1. tricopper silicide (Cu3Si) (space group Pmmn): r2SCAN orientationally averaged coefficient of linear thermal expansion α_L at 300 K from fully quasiharmonic r²SCAN calculations 19.1 ppm/K, proportion of the positive part of the thermal expansion coefficient α at 300 K cancelled by phonons with Grüneisen parameter γ < 0, from the r2SCAN functional 0.00 %, Eα² at 300 K (Young's modulus E, mean linear CTE α from r2SCAN) 50.4 J/(m³ K²) [experimental value: Cu3Si (phase not stated): linear thermal expansion coefficient 14.6 10⁻⁶/K]
2. Ni2PdP (space group Cmcm): r2SCAN shear elastic modulus 68 GPa, Young's modulus 183 GPa
3. V2Al2C (space group R-3m): r2SCAN shear elastic modulus 106 GPa, Young's modulus 261 GPa
4. ThCoGe (space group Pnma): r2SCAN bulk elastic modulus 96 GPa
5. In2Ta4O11 (space group R-3c): r2SCAN volumetric mass density 8.75 g/cm^3, energy relative to competing phases 50 meV/atom, cohesive energy per atom 6.68 eV atom⁻¹
6. 2H-MoSe2 (space group P63/mmc): G0W0 with spin-orbit coupling computed energy gap 1.26 eV [experimental value: band gap 1.1 eV (n-type)]
7. nickel orthotellurate (Ni3TeO6) (space group Ia-3): HSE06 computed energy gap 3.02 eV [experimental value: Ni3TeO6 (R3): band gap 2.6 eV (single crystal, optical transmittance)]
8. TmCuMgS3 (space group R3m): r²SCAN+rVV10 V/N 20.4 Å^3/atom
9. AlCrZr12N16 (space group P4/mmm): PBEsol bulk elastic modulus 250 GPa
10. Sr2AlRhO6 (space group Fm-3m), (210) slab: PBEsol surface energy σ 1.45 J m-2
11. NiPt3O6 (space group Pbam): Meep, on r²SCAN+U with the gap of HSE06 365 nm extinction ratio as a wire-grid polarizer 22.6 dB, wire-grid transmittance T at λ = 365 nm 69 %
12. antifluorite Rh2As: phonons alone in r²SCAN, at 300 K electronic mean free path ℓ at T = 300 K from r²SCAN, with any spin–orbit coupling correction included 23.1 nm, ρ_ph(300 K) from r2SCAN with any SOC correction 4.53 micro-ohm cm